Simulation summary

With r2SCAN+rVV10, we obtain for rhombohedral Cl6 In2 K1 Pu1 (space group R3) a volume of 31.4 Å³ per atom.
Calculations on triclinic C₁₅H₁₈N₄O₂ (space group P-1) with r2SCAN+rVV10 yield a volume of 8.7 Å³ per atom.
Calculations on rhombohedral Ga1 Mg4 Zn1 (space group R-3m) with r²SCAN yield a volume of 22.2 Å³ per atom.
With r²SCAN, we obtain for cubic In1 Y7 (space group Fm-3m) a volume of 31.5 Å³ per atom.
Calculations on Nb5W4Rh (space group P4/mmm) with r²SCAN yield a volume of 16.7 Å³ per atom.
With r²SCAN, we obtain for tetragonal Au2 O4 Sr1 (space group I4₁/a) a volume of 14.0 Å³ per atom. Measurements on it find a volume of 13.88 Å³/atom (diffraction).
With r2SCAN+rVV10, we obtain for trigonal As1 Rb2 Sb1 Sn2 (space group P3m1) a volume of 35.6 Å³ per atom.
Calculations on monoclinic Cu4 Ni2 Pd3 (space group C2/m) with r²SCAN yield a volume of 12.5 Å³ per atom.
Calculations on triclinic F7 Os1 Pb1 (space group P-1) with r2SCAN+rVV10 yield a volume of 13.3 Å³ per atom.
Calculations on tetragonal As2 Hf1 Ni7 (space group I4/mmm) with r²SCAN yield a volume of 13.0 Å³ per atom.
With r²SCAN, we obtain for Ti2NiP2 (space group P63/mmc) a volume of 13.9 Å³ per atom.
With r²SCAN, we obtain for tetragonal Ba2 In4 Pt3 Rh1 (space group P-4m2) a volume of 24.2 Å³ per atom.
Calculations on orthorhombic Nb14 Pt1 W1 (space group Cmmm) with r²SCAN yield a volume of 17.6 Å³ per atom.
With r²SCAN, we obtain for orthorhombic Fe1 Ir5 Rh6 (space group Immm) a volume of 13.8 Å³ per atom.
With r²SCAN, we obtain for monoclinic Al8 Ga1 Pd2 (space group C2/m) a volume of 16.0 Å³ per atom.
Calculations on LiLuCu2As2 (space group P-3m1) with r²SCAN yield a volume of 15.9 Å³ per atom.
Calculations on monoclinic Cs2 Li2 Pa1 Te4 (space group C2/m) with r2SCAN+rVV10 yield a volume of 35.7 Å³ per atom.
With r2SCAN+rVV10, we obtain for orthorhombic C₂H₈AgAsF₆N₂ (space group Pnma) a volume of 10.2 Å³ per atom. In experiments on it, the volume is 10.87 Å³/atom (293 K, diffraction).
Calculations on trigonal Cr1 O6 Pb1 Re1 (space group P312) with r2SCAN+U yield a volume of 13.4 Å³ per atom.
With r²SCAN, we obtain for tetragonal Mn1 Pt9 Sc2 (space group P4/mmm) a volume of 15.5 Å³ per atom.
With r²SCAN, we obtain for tetragonal Cu3 Ge4 Y2 Zn1 (space group P-4m2) a volume of 17.1 Å³ per atom.
Calculations on orthorhombic O6 Pt3 Sc1 (space group Cmmm) with r²SCAN yield a volume of 11.7 Å³ per atom.
With r²SCAN, we obtain for Rb2BaNb2O7 (space group C2/m) a volume of 15.5 Å³ per atom.
Calculations on hexagonal Bi2 Ca6 Pt1 (space group P-62m) with r2SCAN+rVV10 yield a volume of 30.2 Å³ per atom.
Calculations on orthorhombic B11 Ba4 F1 O20 (space group Cmc2₁) with r²SCAN yield a volume of 12.1 Å³ per atom. As measured, B11 Ba4 F1 O20 (Cmc21) has a volume of 12.04 Å³/atom (296 K, diffraction).
Calculations on LaNiPdSn2 (space group P4/nmm) with r²SCAN yield a volume of 21.6 Å³ per atom.
Calculations on tetragonal Hf1 Pd1 Pt1 (space group I4mm) with r²SCAN yield a volume of 17.0 Å³ per atom.
With r2SCAN+U, we obtain for monoclinic Cu2 O5 Pt1 (space group C2/c) a volume of 10.5 Å³ per atom.
Calculations on Y5ZrIr6 (space group Cmmm) with r²SCAN yield a volume of 19.6 Å³ per atom.
Calculations on trigonal Ba1 Ca1 Cl2 H2 O2 (space group P3m1) with r²SCAN yield a volume of 18.8 Å³ per atom.
With r²SCAN, we obtain for NiIr4ZnGa2 (space group P4/mmm) a volume of 13.4 Å³ per atom.
Calculations on DyRhZn (space group Pnma) with r²SCAN yield a volume of 18.4 Å³ per atom.